Formula  Symmetry  Case  Theory  Remark  Highest zone-center phonon [cm-1]  experimental value
orthorhombic Ca2Pd2Ag  Immm, No. 71  -  PET-OMAD-S (machine-learned potential)  without LO-TO splitting  220  -
rock-salt cadmium(II) telluride  Fm-3m, No. 225  -  DFT-PBEsol  without LO-TO splitting  85  CdTe (F-43m): highest zone-centre phonon = 141 cm⁻¹ (Raman scattering)
hcp metallic silver  -  ε_biax = +0.5% in the (0001) plane  DFT (r2SCAN)  without LO-TO splitting  167  -
Janus SnSSe  P3m1, No. 156  -  PBE+D3(BJ)  without LO-TO splitting  306  -
trigonal Zr2TaC2N  P-3m1, No. 164  -  DFT (r2SCAN)  without LO-TO splitting  636  -
chalcopyrite copper thiogallate  -  -  PET-OMAD-S (machine-learned potential)  without LO-TO splitting  351  highest zone-centre phonon = 372 cm⁻¹ (chalcopyrite, Raman spectroscopy)
hexagonal ReP2  P63/mmc, No. 194  -  PET-OMAD-S (machine-learned potential)  without LO-TO splitting  448  -
beta-silver monoiodide  -  at 2 GPa  DFT-PBEsol  without LO-TO splitting  139  AgI (P63mc): highest zone-centre phonon = 112 cm⁻¹ (nanostructure, Raman scattering)